DFT results

According to PET-OMat-S (machine-learned potential), Si [Ia-3] (+1.5% biaxial strain in the (110) plane, other dimensions held) (remark: without LO-TO splitting) has a highest zone-center phonon of 434 cm⁻¹. In the lab, unstrained Si (diamond cubic, Fd-3m) shows a highest zone-centre phonon of 520 cm⁻¹ (single crystal, micro-Raman).
At the r²SCAN level, O3 Pt1 Sr1 [P6_3mc, #186] (lattice fixed to that of SrNiO3) (remark: without LO-TO splitting) shows a highest zone-center phonon of 692 cm⁻¹.
According to PET-OMAD-S (machine-learned potential), Cu3 Nb1 [P4/mmm, #123] (remark: without LO-TO splitting) has a highest zone-center phonon of 239 cm⁻¹.
According to r2SCAN+D3(BJ)-ATM, BNT [Imm2, #44] (lattice fixed to that of NaBiHf2O6) (remark: without LO-TO splitting) has a highest zone-center phonon of 783 cm⁻¹.
According to rVV10, indium(II) selenide [C2/m, #12] (-1.5% uniaxial deformation along [001]) (remark: doubtful: it relaxed to a cell whose proportions differ from the given one's by over 8%; without LO-TO splitting) has a highest zone-center phonon of 200 cm⁻¹. Measurements on unstrained InSe (gamma (layered), R3m) find a highest zone-centre phonon of 227 cm⁻¹ (Raman).
According to r²SCAN, yttrium sulfofluoride [P-6m2, #187] (remark: without LO-TO splitting) has a highest zone-center phonon of 389 cm⁻¹.
At the rVV10 level, cinnabar (mercury(II) sulfide) (shear strain of +0.75% between the [0001] and [1-100] directions) (remark: without LO-TO splitting) shows a highest zone-center phonon of 310 cm⁻¹. In the lab, unstrained HgS (P3121) shows a highest zone-centre phonon of 342 cm⁻¹ (Raman and infrared spectroscopy).
At the PBEsol level, Bi2 O6 Te1 [Ccce, #68] (remark: without LO-TO splitting) shows a highest zone-center phonon of 734 cm⁻¹.
At the r²SCAN level, As1 Ca1 Cd1 H1 [P6_3mc, #186] (remark: without LO-TO splitting) shows a highest zone-center phonon of 1359 cm⁻¹.
At the LDA level, ZnTe [P6422] (+1.5% uniaxial strain along [0001]) (remark: without LO-TO splitting) shows a highest zone-center phonon of 202 cm⁻¹. Measurements on unstrained ZnTe (zinc blende, F-43m) find a highest zone-centre phonon of 177 cm⁻¹ (single crystal, 300 K, off-resonance Raman).
According to r²SCAN, Ge1 Na2 S3 Se1 Zn1 [Cm, #8] (remark: without LO-TO splitting) has a highest zone-center phonon of 383 cm⁻¹.
According to HSE06, Nb3 Ta2 Ti1 [P4/mmm, #123] (-1.5% uniaxial deformation along [110]) (remark: without LO-TO splitting) has a highest zone-center phonon of 203 cm⁻¹.
At the PBEsol+D3(BJ) level, ordered LiGa0.5Al0.5Se2 [I-42m, #121] (remark: without LO-TO splitting) shows a highest zone-center phonon of 431 cm⁻¹.
According to r²SCAN, half-Heusler NbIrGe (remark: without LO-TO splitting) has a highest zone-center phonon of 220 cm⁻¹.
At the HSE06 level, Cd2 Pb1 Pt1 Sr1 [I4mm, #107] (lattice fixed to that of SrMg2PtPb) (remark: without LO-TO splitting) shows a highest zone-center phonon of 151 cm⁻¹.
According to MACE-MPA-0 (machine-learned potential), In1 Pd2 Ti1 [P4/mmm, #123] (remark: without LO-TO splitting) has a highest zone-center phonon of 191 cm⁻¹.
According to HSE06, ordered AuGaSe1.5Te0.5 [C2, #5] (remark: without LO-TO splitting) has a highest zone-center phonon of 244 cm⁻¹.
At the r2SCAN+D3(BJ) level, Be4 O3 S1 [Amm2, #38] (remark: without LO-TO splitting) shows a highest zone-center phonon of 924 cm⁻¹.
According to r²SCAN, Zr2CSn MAX phase [P6_3/mmc, #194] (remark: without LO-TO splitting) has a highest zone-center phonon of 551 cm⁻¹.
At the PBEsol level, cristobalite-type boron orthophosphate (at 4 gigapascals) (remark: without LO-TO splitting) shows a highest zone-center phonon of 1090 cm⁻¹.
According to PBEsol, LaAgMo2O8 [I-4] (+1.5% biaxial strain in the (001) plane) (remark: without LO-TO splitting) has a highest zone-center phonon of 875 cm⁻¹.
According to PBEsol, Ni2 Ru1 Ti1 [P4/mmm, #123] (remark: without LO-TO splitting) has a highest zone-center phonon of 270 cm⁻¹.
According to PBEsol, Ag4 Rh1 [I4/m, #87] (+2.4% uniaxial deformation along [001]) (remark: without LO-TO splitting) has a highest zone-center phonon of 182 cm⁻¹.
At the HSE06 level, Rh1 Ru1 [Pm-3m, #221] (remark: doubtful; without LO-TO splitting) shows a highest zone-center phonon of 132 cm⁻¹.